Calculated properties

At the DFT-LDA level, TaHfC₂ (space group P3̄m1, no. 164) (remark: doubtful: it includes the strain energy of another functional's geometry) shows an E_form of -0.4 eV/atom. As measured, Ti (P63/mmc) has a volume of 17.66 Å³/atom (diffraction). At the GGA-PBEsol level, face-centered cubic Ti shows a volume per atom of 17 A^3/atom. When unstrained TiC (Fm-3m) is measured, the resistivity is 52 μΩ cm. According to GGA-PBEsol, rock-salt TiC (space group Fm-3m) (+2.25% shear strain between [110] and [001]) has a ρ(300 K) of 12 μΩ·cm. In experiments on unstrained C (graphite, P63/mmc), the band gap is 0.0 eV (0 K). According to rev-vdW-DF2, graphite (C) (space group P6₃/mmc, no. 194) (+2.4% isotropic strain within the (0001) plane) has a theoretical bandgap energy of 0.0 eV. Measurements on NbFeSb (F-43m) find a Debye temperature of 375 K (polycrystal, calorimetric, C/T vs T² fit below 11 K). According to GGA-PBEsol, NbFeSb (space group F4̄3m, no. 216) has a polycrystalline longitudinal sound velocity of 5.843 km/s, a shear sound speed (polycrystalline) of 3.150 km/s and a Debye temperature from elastic constants of 407.1 K. At the GGA-PBEsol level, CuRh (space group P-3m1) (on the lattice of RuRh) shows an average DOS within approximately ±0.2 eV of the Fermi level of 1.199 states/eV per atom, an average v_F of 3.120 10⁵ m/s, a direction-averaged ω_p of 5.830 eV, a Drude ħω_p (ab-plane component) of 6.089 eV, a Drude plasma energy ħω_p along the c axis of 5.275 eV and a (ρλ)_avg over directions of 6.927 10⁻¹⁶ Ω m². At the MACE-MPA-0 (machine-learned potential) level, Ta₂MoN₃ (space group P6̄, no. 174) shows an E_form of -0.7 eV/atom. At the GGA-PBEsol level, SrAlSiH (space group P3m1, no. 156) shows a volume per atom of 18 A^3/atom. According to MS2, NaCl-type LaTe has an average DOS within approximately ±0.2 eV of the Fermi level of 0.641 states/eV per atom and an average v_F of 7.061 10⁵ m/s. At the PET-OMAD-S (machine-learned potential) level, ordered Cd₀.₅Zn₀.₅O (space group P3m1, no. 156) shows a C44 of 19.70 GPa, a Hill-averaged Poisson ratio of 0.397, a polycrystalline longitudinal sound velocity of 4.884 km/s, a shear sound speed (polycrystalline) of 2.021 km/s and a Debye temperature from elastic constants of 283.5 K. At the WC+SOC level, LaAuGe (space group P63mc) (remark: doubtful) shows an average DOS within approximately ±0.2 eV of the Fermi level of 0.264 states/eV per atom. According to RPBE, ordered Sc₀.₅Ga₀.₅N (space group P3m1, no. 156) (+1.5% isotropic strain within the (0001) plane) has a volume per atom of 14 A^3/atom.